## BiSe [Fm-3m]
LDA+SOC results
near-Fermi-level density of states (DOS, window half-width ≈ 0.2 eV): 0.536 states/eV per atom
average Fermi velocity: 9.473 10⁵ m/s

## Al2 Bi2 Ga1 P1 [P3m1, #156], on the lattice of GaAl2PSb2
HSE results
calculated band gap: 0.00 eV

## Co1 O6 Pt3 [Cmmm, #65], at 8 GPa
PBEsol+DMFT results
remark: not the ground state
maximum PM-phase persistent d-shell moment: 2.899 μB
largest instantaneous d-shell magnetic moment: 2.919 μB

## Hg2 S2 Te3 Zn3 [Imm2, #44]
GGA-PBEsol results
volume: 26.6 Å^3/atom

## Co2 Nb1 Ru1 [P4/mmm, #123], on the lattice of VRuCo2
HSE12s results
remark: doubtful
lowest optical phonon frequency at Γ (imaginary shown as negative): 230.1 cm^-1

## Ag3 Cu1 Fr2 Rb2 Te4 [Cm, #8]
SCAN+rVV10 results
remark: doubtful: it includes the strain energy of another functional's geometry
ΔEf: -0.67 eV/atom

## Mg1 Se6 Te1 Zn6 [R3m, #160]
GGA-PBEsol results
remark: without LO-TO splitting
highest optical phonon frequency at Γ: 342 cm^-1

## Sn1 Sr4 Te5 [I4/mmm, #139]
SCAN+rVV10 results
calculated minimum direct band gap: 0.910 eV

## CoNi3Mn2 [P3m1]
r²SCAN results
remark: without LO-TO splitting
highest optical phonon frequency at Γ: 289 cm^-1

## Al1 Ca3 Ga2 La3 Si3 [C2, #5]
GGA-PBEsol results
remark: without LO-TO splitting
highest optical phonon frequency at Γ: 337 cm^-1

## CsRbLi4F6 [Cmmm]
PET-MAD-S 1.6 (machine-learned potential) results
modulus of rigidity (Hill average): 21.85 GPa
polycrystalline Young's modulus (Hill): 57.24 GPa
VRH Poisson's ratio: 0.310
longitudinal sound speed in the polycrystalline material: 4.516 km s⁻¹
transverse sound velocity vt of the polycrystalline aggregate: 2.371 km s⁻¹
θD from elastic constants: 337.3 K

## normal spinel magnesium aluminium oxide, -1.5% uniaxial strain along [111]
GGA-PBEsol results
lowest optical phonon frequency at Γ (imaginary shown as negative): 251.7 cm^-1
average lattice thermal conductivity at 300 K: 36.13 W m-1 K-1
in-plane (⊥ c) lattice thermal conductivity at 300 K: 35.57 W m-1 K-1
κL,c(300 K): 37.23 W m-1 K-1
average lattice thermal conductivity of the isotopically pure crystal at 300 K: 36.55 W m-1 K-1
experimental value: unstrained MgAl2O4 (spinel, Fd-3m): thermal conductivity = 14.6 W/(m K) (298 K), thermal conductivity = 15.1 W/(m K) (ceramic)

## Ag1 Cu1 Ge1 Hg1 Se4 [I4̄, #82], +0.5% biaxial strain in the (100) plane
GGA-PBEsol results
energy relative to the unstrained structure: 0.187 meV/atom
mean in-plane stress (negative in compression): 0.255 GPa

## Al4SbP3 [Amm2]
HSE results
calculated band gap: 0.99 eV

## As1 Ge2 P1 Ru4 Y2 [Amm2, #38]
r²SCAN results
ΔEf: -0.89 eV/atom

## Cl2 Li1 Rb1 [P4/nmm, #129], +2.4% uniaxial strain along [001], other dimensions held
DD-r2SCANH+SOC results
calculated band gap: 8.25 eV

## YAP (yttrium monoaluminate), at 6 GPa
r²SCAN results
first-shell Y bond distance (max.): 2.558 Å
volumetric change: -2.688 %

## As2 Ca2 Sr1 [P3̄m1, #164]
GGA-PBEsol results
directionally averaged hole effective mass (harmonic mean): 0.494 m_e
modulus of rigidity (Hill average): 21.70 GPa
polycrystalline Young's modulus (Hill): 55.04 GPa
C11: 72.24 GPa
C12: 32.59 GPa

## CaGeTe2 [P1]
GGA-PBEsol results
lattice parameter a: 4.300 Å
lattice constant b: 4.413 Å
c: 6.210 Å
density: 5.187 g/cm^3
average distance from each atom to its closest neighbor: 2.890 Å
mean nearest-neighbour (NN) distance of germanium for a coordination number of 3: 2.844 Å

## Zr3O [R-3c]
HISS results
volume: 17.8 Å^3/atom
experimental value: volume = 17.83 Å³/atom (diffraction)

## Cl2 F1 Rb1 [P4/mmm, #123], +0.5% uniaxial strain along [100]
B3LYP results
calculated minimum direct band gap: 4.239 eV
energy relative to the unstrained structure: 0.057 meV/atom
tension-positive uniaxial stress: 0.119 GPa

## K3Ag2AuF6 [C2/m]
AK13 results
ε∞ (isotropic average): 2.249
direction-averaged n(0): 1.500

## ScZr5 [P-62m]
HSE results
volume: 23.6 Å^3/atom

## Li1 S2 Y1 [R3̄m, #166]
vdW-DF3-opt2 results
calculated minimum direct band gap: 2.867 eV

## Co6 Mo1 Ta1 [P4/mmm, #123]
GGA-PBEsol results
ΔEf: -0.17 eV/atom

## S1 Te1 V1 [P3m1, #156]
DFT-LDA results
remark: doubtful
volume: 20.0 Å^3/atom

## Fe4 Pd1 V1 [F4̄3m, #216]
GGA-PBEsol results
remark: doubtful
near-Fermi-level density of states (DOS, window half-width ≈ 0.2 eV): 0.913 states/eV per atom
spin polarisation near the Fermi level: 1.92 %
modulus of rigidity (Hill average): 117.0 GPa
polycrystalline Young's modulus (Hill): 294.6 GPa
C11: 333.9 GPa
C12: 138.1 GPa

## Si1 Sn2 Ti3 Zr3 [P6̄2m, #189]
GGA-PBEsol results
near-Fermi-level density of states (DOS, window half-width ≈ 0.2 eV): 0.539 states/eV per atom
modulus of rigidity (Hill average): 69.79 GPa
polycrystalline Young's modulus (Hill): 176.6 GPa
C11: 218.4 GPa
C12: 74.76 GPa
C13: 95.79 GPa

## rock-salt PbSe [Fm-3m], -3.6% uniaxial strain along [111], other dimensions held
HSE results
remark: without LO-TO splitting
highest optical phonon frequency at Γ: 60 cm^-1
experimental value: unstrained PbSe (Fm-3m): zone-centre TO phonon = 5.4 meV (far-infrared reflection)

## Ti1 Zn4 Zr1 [F4̄3m, #216], +1.5% biaxial strain in the (001) plane
GGA-PBEsol results
remark: without LO-TO splitting
highest optical phonon frequency at Γ: 292 cm^-1

## Co1 Ni1 [R3̄m, #166]
r2SCAN+rVV10 results
near-Fermi-level density of states (DOS, window half-width ≈ 0.2 eV): 1.004 states/eV per atom
average Fermi velocity: 3.833 10⁵ m/s
spin polarisation near the Fermi level: -73.28 %
largest local spin magnetic moment μ_spin: 1.921 μB
experimental value: Co1 Ni1 (alloy, Fm-3m): ordered moment = 1.8 μB (for Co, neutron diffuse scattering)

## Ge2 Hf1 O8 Zr1 [I4̄, #82]
GGA-PBEsol results
electron effective mass m*: 0.84 m_e